Q: What does r2SCAN+D3(BJ) give for TiMoSSe₂Te (Pm, no. 6) (m/n superlattice, m = 2, n = 2)?
A: The cell volume per atom is 22 Å³ per atom.

Q: What does PBEsol give for Sr₂ZrTiO₆ (P4/mmm, no. 123) (m/n superlattice, m = 1, n = 1)?
A: The cell volume per atom is 13 Å³ per atom.

Measurements on CsVI3 (P63/mmc) find a volume of 38.72 Å³/atom (diffraction).
Q: What does PET-OMat-S+D3(BJ) (machine-learned potential) give for CsVI₃ (P6₃/mmc, no. 194)?
A: The cell volume per atom is 38 Å³ per atom.

Task: estimate the r2SCAN result for TiSnO₄ (Cmmm, no. 65) (m/n superlattice, m = 1, n = 1).
Answer: cell volume per atom 11 Å³ per atom

Task: estimate the PBE result for PtAg₂Au₂ (P2/c, no. 13) (m/n superlattice, m = 2, n = 2).
Answer: cell volume per atom 17 Å³ per atom

Q: What does PBE give for CoNiGe₄ (P4/mmm, no. 123)?
A: The cell volume per atom is 15 Å³ per atom.

Task: estimate the revPBE result for In₃AlAs₂P₂ (Cm, no. 8) (m/n superlattice, m = 4, n = 4).
Answer: cell volume per atom 27 Å³ per atom

Q: What does MACE-MPA-0 (machine-learned potential) give for ordered AlAs₀.₅P₀.₅ (P3m1, no. 156) (m/n superlattice, m = 1, n = 1)?
A: The cell volume per atom is 22 Å³ per atom.

Q: What does PET-OMAD-S (machine-learned potential) give for In₃As₂Sb (P3m1, no. 156)?
A: The cell volume per atom is 30 Å³ per atom.

Task: estimate the PBEsol result for CdMg₃Se₂S₂ (Cm, no. 8) (m/n superlattice, m = 1, n = 1).
Answer: cell volume per atom 25 Å³ per atom

Q: What does rigid-ion Morse (force field) give for MgZnSnSiO₆ (R3, no. 146) (m/n superlattice, m = 1, n = 1)?
A: The cell volume per atom is 10 Å³ per atom.

Task: estimate the MACE-MPA-0+D3(BJ) (machine-learned potential) result for In3GaTe2SeS (P3m1) (3 + 3 superlattice).
Answer: cell volume per atom 30 Å³ per atom

Q: What does PBE give for Li4Hf2TaV (Pmm2) (1 + 1 superlattice)?
A: The cell volume per atom is 19 Å³ per atom.

Q: What does MACE-MPA-0 (machine-learned potential) give for PdPtGeSi (P2₁, no. 4) (m/n superlattice, m = 2, n = 2)?
A: The cell volume per atom is 16 Å³ per atom.

Task: estimate the PBEsol result for PbSiSn₂ (R3m, no. 160).
Answer: cell volume per atom 32 Å³ per atom

Q: What does r2SCAN give for In2GaAlSb4 (P-4m2)?
A: The cell volume per atom is 32 Å³ per atom.